Relaxed structures from a DFT study of B on Pb's site in PbS (Fm-3m)

They can include metastable forms and reference structures, such as a clean host or a free molecule. Learned potentials proposed many of the starting structures, and made any amorphous part.

A periodic cell (BPb26S27, charge +1), relaxed in r2SCAN+rVV10:
54
Lattice="8.9129 0 -8.9129 0 8.9129 -8.9129 8.9129 8.9129 0" pbc="T T T"
Pb 11.975 11.985 -17.808
B 9.709 9.707 -17.034
S 9.038 9.056 -15.454
S 11.858 11.898 -14.883
S 14.819 14.834 -14.926
Pb 14.877 11.895 -14.823
Pb 8.938 11.984 -14.771
Pb 11.938 14.858 -14.805
S 8.857 5.924 -11.977
S 5.865 8.904 -11.96
Pb 5.972 5.928 -11.865
Pb 8.904 8.862 -11.902
S 11.809 8.899 -11.857
Pb 5.975 11.88 -11.863
S 8.86 11.866 -11.9
Pb 11.925 11.9 -11.873
S 14.797 11.852 -11.939
S 11.814 14.83 -11.925
Pb 11.923 5.952 -11.846
Pb 8.954 14.877 -11.805
S 8.681 8.639 -9.148
S 5.851 5.919 -8.971
S 5.932 11.86 -8.976
S 8.861 14.635 -8.967
Pb 2.947 5.934 -8.865
Pb 8.911 5.883 -8.928
S 11.781 5.999 -8.948
Pb 5.933 8.865 -8.934
Pb 11.926 8.912 -8.897
S 14.676 8.91 -8.935
Pb 14.843 11.829 -8.87
Pb 8.942 11.896 -8.891
S 11.92 11.978 -8.935
Pb 6.028 14.872 -8.887
S 8.981 2.301 -8.848
S 2.376 9.056 -8.793
Pb 5.948 0.013 -5.961
S 5.926 2.951 -6.009
Pb 0.06 5.932 -5.978
S 2.938 5.931 -5.983
S 8.879 5.998 -6.048
S 5.971 8.895 -6.021
Pb 3.038 2.998 -5.884
Pb 5.986 5.953 -5.915
Pb 8.935 8.916 -5.901
S 11.94 8.927 -5.896
S 8.899 11.983 -5.914
Pb 3.098 8.904 -5.823
S 8.896 8.911 -3.155
S 2.912 2.949 -2.995
S 5.889 5.935 -3.034
Pb 11.876 8.92 -2.978
Pb 8.964 11.823 -2.996
Pb 6.057 8.906 -2.879

A periodic cell (BPb63S64, charge +1), relaxed in r2SCAN+rVV10:
128
Lattice="-11.8838 0 11.8838 0 11.8838 11.8838 -11.8838 11.8838 0" pbc="T T T"
S -11.758 11.995 2.369
Pb -5.93 2.976 2.996
S -2.964 2.957 2.978
Pb -8.891 5.931 2.995
S -5.93 5.935 2.98
Pb -2.973 5.948 2.981
S -8.909 8.897 2.976
Pb -5.912 8.891 2.982
Pb -8.809 11.861 3.077
Pb -11.883 14.939 3.078
Pb -14.839 8.909 5.947
Pb -8.889 2.975 5.956
S -5.929 2.963 5.957
S -8.906 5.934 5.956
Pb -5.921 5.945 5.965
S -2.966 5.933 5.954
Pb -11.876 5.95 5.972
S -11.87 8.893 5.96
Pb -8.904 8.89 5.974
S -5.932 8.903 5.954
Pb -2.961 8.902 5.966
Pb -17.793 11.868 5.976
S -14.865 11.878 5.96
Pb -11.872 11.876 6.006
S -8.92 11.877 5.973
Pb -5.893 11.872 5.993
Pb -14.856 14.843 5.972
S -11.87 14.838 5.98
Pb -11.875 17.853 5.994
S -11.868 11.888 8.74
S -8.908 2.956 8.922
Pb -14.839 5.925 8.93
S -11.872 5.943 8.904
Pb -8.906 5.948 8.913
S -5.933 5.933 8.921
Pb -17.822 8.909 8.931
S -14.858 8.894 8.912
Pb -11.88 8.87 8.888
S -8.904 8.903 8.925
Pb -5.919 8.902 8.925
S -2.964 8.903 8.922
S -17.809 11.878 8.904
Pb -14.878 11.867 8.891
Pb -8.88 11.876 8.925
S -5.923 11.877 8.901
Pb -17.797 14.843 8.914
S -14.845 14.845 8.925
S -8.904 14.844 8.944
Pb -11.87 14.871 8.922
Pb -14.847 17.826 8.924
S -11.874 17.828 8.902
Pb -2.921 11.874 8.964
Pb -11.871 20.826 8.966
S -14.867 5.943 11.899
Pb -17.797 5.951 11.893
Pb -11.871 5.992 11.898
S -8.923 5.952 11.9
S -11.868 8.723 11.902
S -17.81 8.892 11.9
Pb -14.881 8.87 11.89
Pb -8.88 8.903 11.9
S -5.922 8.887 11.898
Pb -17.764 11.876 11.898
S -15.03 11.888 11.901
Pb -11.859 11.888 11.91
S -9.032 11.891 11.912
Pb -5.9 11.866 11.887
S -3.103 11.885 11.901
S -11.847 14.721 11.921
S -17.789 14.837 11.9
Pb -8.909 14.844 11.901
S -5.872 14.838 11.902
Pb -2.998 14.763 11.913
Pb -20.692 14.939 11.887
Pb -14.847 14.87 11.9
S -14.869 17.829 11.897
Pb -11.882 17.845 11.887
Pb -17.776 17.853 11.895
S -8.92 17.876 11.9
S -11.87 20.639 11.899
Pb -14.804 20.827 11.899
Pb -8.991 20.751 11.916
S -11.748 2.357 12.022
S -21.401 11.995 12.013
B -22.957 12.676 12.697
S -11.858 11.891 14.737
S -11.871 5.952 14.848
S -17.797 11.877 14.849
Pb -2.999 11.894 14.778
S -11.87 17.876 14.85
Pb -11.853 20.751 14.778
S -14.845 8.903 14.865
Pb -11.87 8.903 14.889
S -8.908 8.924 14.862
Pb -14.844 11.876 14.889
Pb -8.901 11.874 14.867
S -5.878 11.88 14.854
S -14.826 14.844 14.866
Pb -11.869 14.843 14.86
S -8.908 14.838 14.861
S -20.781 14.852 14.873
Pb -17.801 14.867 14.886
Pb -20.766 17.826 14.887
S -17.812 17.821 14.865
Pb -14.846 17.829 14.872
Pb -17.798 20.785 14.873
S -14.844 20.79 14.851
S -11.872 8.888 17.848
S -14.868 11.876 17.846
S -17.812 14.848 17.841
S -20.789 17.821 17.841
S -14.848 17.817 17.838
S -17.816 20.786 17.838
Pb -11.882 11.865 17.869
S -8.915 11.88 17.892
S -11.867 14.839 17.897
Pb -20.768 14.867 17.852
Pb -14.845 14.851 17.852
Pb -17.802 17.83 17.851
Pb -20.78 20.785 17.855
S -11.869 11.884 20.667
Pb -8.991 11.893 20.77
S -14.843 14.831 20.81
Pb -11.856 14.763 20.771
Pb -17.801 14.851 20.808
Pb -20.781 17.83 20.808
S -17.816 17.817 20.806
S -20.802 20.79 20.81

A periodic cell (BPb26S27, charge +1), relaxed in HSE06:
54
Lattice="8.9129 0 -8.9129 0 8.9129 -8.9129 8.9129 8.9129 0" pbc="T T T"
Pb 11.977 11.979 -17.801
B 9.725 9.725 -17.02
S 9.053 9.073 -15.447
S 11.862 11.901 -14.881
S 14.819 14.832 -14.936
Pb 14.877 11.898 -14.821
Pb 8.945 11.981 -14.77
Pb 11.939 14.858 -14.807
S 8.853 5.923 -11.981
S 5.863 8.904 -11.961
Pb 5.974 5.924 -11.864
Pb 8.901 8.854 -11.863
S 11.813 8.894 -11.87
S 14.798 11.847 -11.943
Pb 5.979 11.886 -11.857
S 8.853 11.873 -11.901
Pb 11.928 11.902 -11.871
S 11.808 14.831 -11.925
Pb 11.926 5.956 -11.842
Pb 8.958 14.872 -11.805
S 8.699 8.652 -9.131
S 5.849 5.922 -8.975
S 11.782 5.987 -8.956
S 5.929 11.868 -8.98
S 8.859 14.597 -8.97
Pb 2.952 5.913 -8.854
Pb 8.914 5.926 -8.922
Pb 5.971 8.856 -8.937
Pb 11.924 8.896 -8.914
S 14.631 8.91 -8.935
Pb 14.819 11.825 -8.859
Pb 8.93 11.903 -8.903
S 11.91 11.976 -8.931
Pb 6.03 14.867 -8.88
S 8.999 2.313 -8.834
S 2.385 9.072 -8.779
S 5.923 2.949 -6.006
Pb 0.069 5.91 -5.974
S 2.939 5.933 -5.98
S 8.874 5.99 -6.047
S 5.961 8.891 -6.016
Pb 14.838 8.934 -5.961
Pb 3.04 3 -5.882
Pb 5.993 5.957 -5.909
Pb 8.919 8.898 -5.903
S 11.931 8.929 -5.901
S 8.901 11.977 -5.923
Pb 3.093 8.912 -5.831
S 8.894 8.912 -3.199
S 2.912 2.948 -2.994
S 5.893 5.944 -3.024
Pb 11.874 8.931 -2.999
Pb 8.977 11.819 -3.019
Pb 6.053 8.91 -2.881

A periodic cell (BPb26S27, net moment 1 μB), relaxed in HSE06:
54
Lattice="8.9129 0 -8.9129 0 8.9129 -8.9129 8.9129 8.9129 0" pbc="T T T"
Pb 11.982 11.989 -17.809
B 9.73 9.728 -17.013
S 9.064 9.077 -15.441
S 11.887 11.916 -14.856
S 14.834 14.844 -14.923
Pb 14.873 11.9 -14.818
Pb 8.937 11.99 -14.762
Pb 11.95 14.863 -14.796
S 8.869 5.914 -11.982
S 5.868 8.908 -11.962
Pb 5.984 5.937 -11.852
Pb 8.898 8.847 -11.89
S 11.815 8.909 -11.854
Pb 5.966 11.866 -11.869
S 8.868 11.873 -11.891
Pb 11.929 11.901 -11.872
S 14.814 11.862 -11.93
S 11.82 14.845 -11.91
Pb 11.916 5.952 -11.84
Pb 8.944 14.878 -11.81
S 8.665 8.634 -9.164
S 5.848 5.91 -8.962
S 5.94 11.871 -8.964
S 8.864 14.601 -8.966
Pb 2.957 5.924 -8.859
Pb 8.903 5.925 -8.929
S 11.791 6 -8.941
Pb 5.939 8.847 -8.935
Pb 11.925 8.899 -8.896
S 14.637 8.912 -8.947
Pb 14.819 11.834 -8.881
Pb 8.924 11.902 -8.912
S 11.925 11.99 -8.91
Pb 6.022 14.878 -8.889
S 9.01 2.316 -8.82
S 2.387 9.073 -8.767
Pb 5.956 0.013 -5.951
S 5.947 2.968 -5.996
Pb 0.061 5.922 -5.967
S 2.955 5.951 -5.963
S 8.893 6.003 -6.04
S 5.978 8.91 -6.016
Pb 3.041 3 -5.882
Pb 5.993 5.953 -5.917
Pb 8.937 8.898 -5.906
S 11.954 8.941 -5.877
S 8.921 11.992 -5.906
Pb 3.124 8.908 -5.797
S 8.885 8.914 -3.192
Pb 2.97 0.013 -2.964
S 2.923 2.968 -2.972
S 5.894 5.923 -3.023
Pb 8.952 11.831 -3.016
Pb 6.028 8.9 -2.894

A periodic cell (BPb26S27, charge +1), relaxed in DD-RSH-CAM:
54
Lattice="8.9129 0 -8.9129 0 8.9129 -8.9129 8.9129 8.9129 0" pbc="T T T"
Pb 11.975 11.979 -17.801
B 9.724 9.721 -17.021
S 9.054 9.072 -15.447
S 11.861 11.899 -14.883
S 14.82 14.83 -14.937
Pb 14.879 11.897 -14.824
Pb 8.945 11.981 -14.771
Pb 11.938 14.861 -14.808
S 8.854 5.923 -11.981
S 5.862 8.904 -11.962
Pb 5.972 5.923 -11.866
Pb 8.901 8.857 -11.867
S 11.814 8.893 -11.869
S 14.797 11.845 -11.945
Pb 5.976 11.887 -11.86
S 8.852 11.873 -11.899
Pb 11.925 11.9 -11.869
S 11.808 14.83 -11.925
Pb 11.925 5.954 -11.841
Pb 8.956 14.874 -11.804
S 8.698 8.649 -9.132
S 5.848 5.921 -8.975
S 11.78 5.989 -8.955
S 5.931 11.868 -8.981
S 8.86 14.594 -8.969
Pb 2.949 5.92 -8.855
Pb 8.912 5.917 -8.924
Pb 5.967 8.859 -8.936
Pb 11.919 8.901 -8.91
S 14.632 8.911 -8.932
Pb 14.826 11.827 -8.862
Pb 8.934 11.895 -8.899
S 11.91 11.979 -8.932
Pb 6.031 14.87 -8.881
S 8.998 2.308 -8.835
S 2.385 9.071 -8.779
S 5.926 2.948 -6.008
Pb 0.068 5.917 -5.977
S 2.939 5.932 -5.98
S 8.875 5.993 -6.049
S 5.963 8.891 -6.016
Pb 14.846 8.932 -5.963
Pb 3.039 2.998 -5.884
Pb 5.993 5.956 -5.91
Pb 8.923 8.903 -5.908
S 11.931 8.929 -5.902
S 8.9 11.979 -5.923
Pb 3.094 8.911 -5.829
S 8.897 8.914 -3.197
S 2.911 2.947 -2.991
S 5.893 5.944 -3.024
Pb 11.872 8.929 -2.992
Pb 8.973 11.821 -3.013
Pb 6.056 8.909 -2.877

A periodic cell (BPb26S27, net moment 1 μB), relaxed in DD-RSH-CAM:
54
Lattice="8.9129 0 -8.9129 0 8.9129 -8.9129 8.9129 8.9129 0" pbc="T T T"
Pb 11.98 11.99 -17.809
B 9.728 9.722 -17.015
S 9.064 9.075 -15.441
S 11.886 11.914 -14.858
S 14.836 14.843 -14.923
Pb 14.876 11.899 -14.822
Pb 8.937 11.992 -14.765
Pb 11.948 14.865 -14.798
S 8.869 5.916 -11.982
S 5.869 8.908 -11.961
Pb 5.981 5.935 -11.854
Pb 8.897 8.85 -11.892
S 11.816 8.909 -11.851
Pb 5.964 11.868 -11.871
S 8.866 11.872 -11.89
Pb 11.925 11.9 -11.869
S 14.812 11.86 -11.931
S 11.82 14.844 -11.907
Pb 11.915 5.951 -11.839
Pb 8.943 14.878 -11.81
S 8.666 8.629 -9.163
S 5.848 5.912 -8.962
S 5.942 11.87 -8.965
S 8.865 14.599 -8.965
Pb 2.952 5.931 -8.861
Pb 8.9 5.912 -8.931
S 11.788 6.005 -8.938
Pb 5.936 8.85 -8.935
Pb 11.917 8.906 -8.894
S 14.64 8.914 -8.94
Pb 14.826 11.837 -8.884
Pb 8.928 11.891 -8.907
S 11.925 11.993 -8.91
Pb 6.022 14.879 -8.89
S 9.008 2.309 -8.822
S 2.387 9.072 -8.767
Pb 5.962 0.012 -5.953
S 5.951 2.967 -5.998
Pb 0.059 5.93 -5.971
S 2.957 5.951 -5.961
S 8.895 6.008 -6.043
S 5.981 8.91 -6.015
Pb 3.04 2.999 -5.884
Pb 5.994 5.951 -5.919
Pb 8.939 8.905 -5.913
S 11.953 8.939 -5.878
S 8.921 11.995 -5.906
Pb 3.124 8.907 -5.797
S 8.891 8.916 -3.189
Pb 2.968 0.012 -2.959
S 2.921 2.967 -2.968
S 5.894 5.925 -3.023
Pb 8.949 11.834 -3.009
Pb 6.032 8.899 -2.89
